{"compound": "BaCuFeF6", "space_group": "P21/c", "method": "r2SCAN+U", "calculated electronic band gap [eV]": 0.76}
{"compound": "V2SiSe5", "space_group": "C2/m", "method": "r2SCAN+rVV10", "calculated electronic band gap [eV]": 0.00}
{"compound": "Fr2CsAu3Bi2", "space_group": "R-3m, no. 166", "method": "r2SCAN", "calculated electronic band gap [eV]": 1.44}
{"compound": "YGeRuO6", "space_group": "P312, no. 149", "method": "r2SCAN+rVV10", "calculated electronic band gap [eV]": 1.26}
{"compound": "Ge2O(BO3)2", "space_group": "Cm, no. 8", "method": "HSE06", "calculated electronic band gap [eV]": 6.50}
{"compound": "boron phosphate (BPO4)", "space_group": "C222_1, no. 20", "method": "HSE06", "calculated electronic band gap [eV]": 9.00}
{"compound": "PtSb2S4", "space_group": "P2_1/m, no. 11", "method": "HSE06+D3", "calculated electronic band gap [eV]": 0.45}
{"compound": "yttrium scandate (YScO3)", "space_group": "Ibca, no. 73", "experiment": "YScO3 (phase not stated): band gap 5.8 eV (film, co-sputtered on Ge)", "method": "HSE06", "calculated electronic band gap [eV]": 5.63}
{"compound": "chromium(II) iodide (CrI2)", "space_group": "I4_1/amd, no. 141", "method": "HSE06", "calculated electronic band gap [eV]": 2.36}
{"compound": "Ca3AsP", "space_group": "Pnma, no. 62", "method": "HSE06", "calculated electronic band gap [eV]": 1.52}
{"compound": "YScTe3", "space_group": "Pnma, no. 62", "method": "r2SCAN+rVV10", "calculated electronic band gap [eV]": 0.84}
{"compound": "Bi2Be3Cl12", "space_group": "Amm2, no. 38", "method": "HSE06", "calculated electronic band gap [eV]": 2.94}
{"compound": "ScAs3S6", "space_group": "P-1, no. 2", "method": "r2SCAN+rVV10", "calculated electronic band gap [eV]": 1.44}
{"compound": "CdZnSn2Sb4", "space_group": "P-42c", "method": "r2SCAN+rVV10", "calculated electronic band gap [eV]": 0.00}
{"compound": "FeGa3O6", "space_group": "P-6m2", "experiment": "Ga1.5Fe0.5O3 (alloy, C2/m): band gap 2.78 eV (film, doped, optical transmission)", "method": "PBE0", "calculated electronic band gap [eV]": 3.91}
{"compound": "GaTi4SbO12", "space_group": "Immm, no. 71", "method": "r2SCANh", "calculated electronic band gap [eV]": 3.07}
{"compound": "TiRuTeO7", "space_group": "C222_1, no. 20", "method": "r2SCAN+rVV10", "calculated electronic band gap [eV]": 0.00}
{"compound": "CrSi2N4", "space_group": "Fd-3m, no. 227", "method": "r2SCAN", "calculated electronic band gap [eV]": 1.01}
{"compound": "AcS2", "space_group": "P4/mbm, no. 127", "method": "HSE06", "calculated electronic band gap [eV]": 1.47}
{"compound": "Zn6SbAs3", "space_group": "Ia-3, no. 206", "method": "HSE06+D3", "calculated electronic band gap [eV]": 0.26}
{"compound": "MgAl6P4Te4", "space_group": "F-43m", "method": "r2SCANh", "calculated electronic band gap [eV]": 2.24}
{"compound": "AgNbSiS4", "space_group": "Amm2", "method": "r2SCAN+rVV10", "calculated electronic band gap [eV]": 0.00}
{"compound": "CeVF6", "space_group": "C2/m, no. 12", "method": "r2SCAN+U", "calculated electronic band gap [eV]": 0.82}
{"compound": "Na4Mn2Sc3RhO10", "space_group": "Cm, no. 8", "method": "HSE06", "calculated electronic band gap [eV]": 0.00}